First-principles data

When RbSnSe2F (P2_1/m) is calculated with PBE0, the calculated direct band gap is 2.518 eV. In the lab, unstrained ZnSnAs2 (I-42d) shows a volume of 25.04 Å³/atom (diffraction). We ran DFT-PBEsol on chalcopyrite zinc tin arsenide (I-42d) (-1.6% [001] uniaxial strain) and found that its volume per atom is 24.9 Å3/atom. We ran DFT-HSE06 on CuPt-ordered Ga0.5Al0.5As (R3m) (at 0.5 GPa) and found that its calculated direct band gap is 1.790 eV. We ran BEEF-vdW on HgZn2SeTe2 (Imm2) and found that its E_f is -0.36 eV per atom. We ran DFT-PBEsol on ordered Y3Sn0.5Si0.5C (Fm-3m) and found that its electronic density of states near the Fermi level (within about 0.4 eV) is 0.404 states/eV per atom. We ran optB88-vdW on Zr3Mn3Co3SiGe2 (Imm2) (remark: doubtful: it includes the strain energy of another functional's geometry) and found that its E_f is -0.34 eV per atom. We ran PET-OMAD-S (machine-learned potential) on intermetallic RuCu2Al (Pmmm) and found that its volume per atom is 12.4 Å3/atom. We ran GAM on KTlSi (P-6m2) and found that its E_f is 0.33 eV per atom. When the titanium zirconium tin carbide TiZrSnC (P6_3mc) is calculated with MACE-MPA-0 (machine-learned potential), the lowest zone-center optical phonon frequency (negative if imaginary) is 68.47 cm⁻¹. When the gallium tin selenide GaSnSe3 (P-31m) (under biaxial strain of +1.5% in the (0001) plane, other dimensions fixed) is calculated with HSE06+D3(BJ), the calculated direct band gap is 1.055 eV, the strain-induced change in total energy is 5.172 meV per atom and the average in-plane stress (tensile positive) is 2.240 GPa. We ran DFT-PBEsol on Na3CuAgAuC6 (Cm) and found that its polycrystalline longitudinal elastic wave velocity vl is 4.378 km/s, its S-wave velocity of the polycrystalline material is 2.396 km/s and its elastic-constant Debye temperature TD is 305.5 K. We ran v2-sregTM on the tungsten ruthenium nitride WRuN (C2/m) and found that its electronic density of states near the Fermi level (within about 0.2 eV) is 0.572 states/eV per atom. We ran PBEsol+SOC on intermetallic Li2CuNi5 (I4/mmm) and found that its electronic density of states near the Fermi level (within about 0.4 eV) is 1.278 states/eV per atom, its highest spin moment of any atom is 0.344 μB and its highest atom-resolved orbital moment mL in absolute value is 0.031 μB. When Mg3CdS3Se (Cm) is calculated with DFT-r2SCAN, the ε(0) is 7.0. When the niobium nickel silicide Nb2NiSi2 (P4/mbm) is calculated with DFT-PBEsol, the room-temperature resistivity is 43.0 uOhm cm. When BaCaScNbO6 (F-43m) is calculated with DFT-r2SCAN, the volume per atom is 13.4 Å3/atom.